Simulation summary

[PBEsol] TaNb2Au6Al3 (Cmmm): electronic density of states near the Fermi level (within about 0.4 eV) = 0.489 states/eV per atom, Voigt–Reuss–Hill shear modulus = 53.69 GPa, polycrystalline Young's modulus (Hill) = 146.1 GPa, Poisson's ratio (Voigt–Reuss–Hill average) = 0.360, longitudinal wave velocity of the polycrystalline aggregate = 4.227 km s⁻¹, transverse elastic wave velocity in the polycrystal = 1.976 km s⁻¹
[HSE06+D3(BJ)] As3S2SbSe4 (Cm, #8) (remark: doubtful): hole effective mass (harmonic mean over directions) = 0.264 m₀
[r2SCAN] GaLaPdY (Amm2, #38): density = 6.667 g/cm^3, ⟨dNN⟩ = 2.790 angstrom, cell length a = 4.496 angstrom, unit-cell parameter b = 4.377 angstrom, c-axis length = 10.22 angstrom, average Ga-site bond length (9 nearest neighbors) = 3.043 angstrom
[PET-OMat-S (machine-learned potential)] GaLi2Te4Y (I-4, #82): bulk modulus B0 = 23 GPa
[TM] LiRh2Zr (P4/mmm, #123): ΔHf = -0.53 eV atom⁻¹
[SevenNet-l3i5 (machine-learned potential)] Ta4Ti2C3 (P31m) (remark: without LO-TO splitting): ω_max(Γ) = 665 cm^-1
[HSE06] OSc2Zr (P6_3/mmc, #194): calculated bandgap = 0.00 eV
[MACE-MPA-0+D3(BJ) (machine-learned potential)] MoN4Sc2 (Fddd, #70): ΔHf = -1.16 eV atom⁻¹
[optPBE-vdW] CrTe2 (Cmcm, #63): magnetic moment per atom = 0.00 Bohr magnetons per atom [lab value: CrTe2 (P-3m1): saturation moment per atom = 0.5667 μB]
[r²SCAN+SOC] Ge2MoNbSi2 (Amm2, #38): ΔHf = -0.27 eV atom⁻¹
[r²SCAN+rVV10] Au2LiSi (Fm-3m, #225): electronic density of states near the Fermi level (within about 0.2 eV) = 0.240 states/eV per atom, average vF = 10.72 10⁵ m/s
[HSE06+D3(BJ)] α-BrHfN: calculated bandgap = 3.23 eV